DFT results

Compound & Symmetry & System & Functional & Remark & Result & experiment \\
\hline
orthorhombic SrEuAl$_{8}$ & Cmmm & (001) plane strained biaxially by -1.5% & PET-OMat-S (machine-learned potential) & - & mean atomic volume 21.4 A^3/atom & - \\
monoclinic HfTa$_{3}$C$_{4}$ & C2/m & - & GGA-PBE & - & mean atomic volume 11.5 A^3/atom & - \\
orthorhombic FeNiB$_{2}$ & Amm2 & - & r²SCAN & - & net magnetic moment μ 0.37 Bohr magnetons per atom & - \\
orthorhombic V$_{2}$O$_{5}$ & Cmmm & - & GGA-PBEsol & - & mean atomic volume 11.3 A^3/atom & V2O5 (Pmmn): volume = 12.80 Å³/atom (292 K, diffraction) \\
BiSb3S6 & - & sheet & LAK & doubtful & ionization potential (IP) 6.26 eV & - \\
hexagonal LiMg & P$\bar{6}$m2 & (10$\bar{1}$0) plane strained biaxially by +0.75% & GGA-PBEsol & - & electronic DOS in a window of about ±0.2 eV centered on the Fermi energy 0.481 states/eV per atom; average Fermi velocity 8.225 10⁵ m/s; total energy per atom referenced to zero strain 0.253 meV atom⁻¹; mean in-plane stress σ$_{∥}$ (positive = tensile) 0.257 GPa & - \\
orthorhombic YInAlN$_{3}$ & Imm2 & - & HSE06@PBE & - & theoretical energy gap 2.25 eV & - \\
monoclinic CdHg$_{4}$ZnTe$_{6}$ & Cm & - & r²SCAN & - & enthalpy of formation -0.31 eV per atom & - \\
orthorhombic CaF$_{2}$ & Pmc2$_{1}$ & - & r²SCAN & - & mean atomic volume 14.2 A^3/atom & CaF2 (Fm-3m): volume = 13.59 Å³/atom (298 K, diffraction) \\
monoclinic Mg$_{10}$GaBi & C2 & - & GGA-PBE & doubtful: the k-mesh, or the interpolation on it, may be too coarse & electronic DOS in a window of about ±0.4 eV centered on the Fermi energy 0.427 states/eV per atom & - \\
In3GaSe4 & P3m1 & - & PBE0@PBE & - & theoretical direct band gap 1.626 eV & - \\
SnAs2S2Te2 & I-4m2 & - & GGA-PBE & - & mean atomic volume 25.8 A^3/atom & - \\
rhombohedral VWN$_{2}$ & R$\bar{3}$m & - & WC & doubtful & theoretical energy gap 0.00 eV & - \\
monoclinic Na$_{3}$MnCPO$_{7}$ & P2$_{1}$/m & under uniaxial strain of +0.8% in the [010] direction & GGA-PBEsol & - & mean atomic volume 12.0 A^3/atom & unstrained Na3MnCPO7 (P21/m): volume = 12.04 Å³/atom (diffraction) \\
rhombohedral CoHfO$_{3}$ & R$\bar{3}$ & - & GGA-PBE & - & B$_{0}$ 158 GPa & - \\
cubic NaAu & Fd$\bar{3}$m & - & PET-OMat-S (machine-learned potential) & without LO-TO splitting & top zone-centre optical mode 189 1/cm & - \\
rhombohedral Nb$_{4}$TiCN$_{4}$ & R3m & at a pressure of 5 GPa & r²SCAN & - & mean atomic volume 10.5 A^3/atom & - \\
CSi2N4 & P21/m & - & GFN1-xTB (tight binding) & - & mean atomic volume 9.4 A^3/atom & - \\
Sn3GeSi2N8 & Pm & +1.6% biaxial strain in the (010) plane & GLLB-SC & - & conduction-band effective mass 0.24 m_0 & - \\
InAlAsSb & R3m & - & GGA-PBEsol & without LO-TO splitting & top zone-centre optical mode 344 1/cm & - \\
orthorhombic AlB$_{3}$As$_{4}$ & Imm2 & - & PBE+D3(BJ) & - & ρ$_{calc}$ 3.909 g/cc; nearest-neighbor distance averaged over all atoms 2.012 angstrom; lattice constant a 3.518 angstrom; cell parameter along the b axis 13.84 angstrom; cell parameter along the c axis 6.265 angstrom; average As-site bond length (first coordination sphere) 2.014 angstrom & - \\
Pb5C3Ge2 & R3m & at 3 GPa & GGA-PBE & - & electronic DOS in a window of about ±0.2 eV centered on the Fermi energy 0.294 states/eV per atom & - \\
orthorhombic Ta$_{2}$O$_{5}$ & Pmmn & +2.25% biaxial (001) strain at constant perpendicular cell length & GGA-PBEsol & - & m$_{h}$* (harmonic average over directions) 2.266 m_0; total energy per atom referenced to zero strain 23.30 meV atom⁻¹; mean in-plane stress σ$_{∥}$ (positive = tensile) 11.76 GPa & - \\
trigonal PdPtSbI & P3m1 & - & LAK & - & theoretical energy gap 0.00 eV & - \\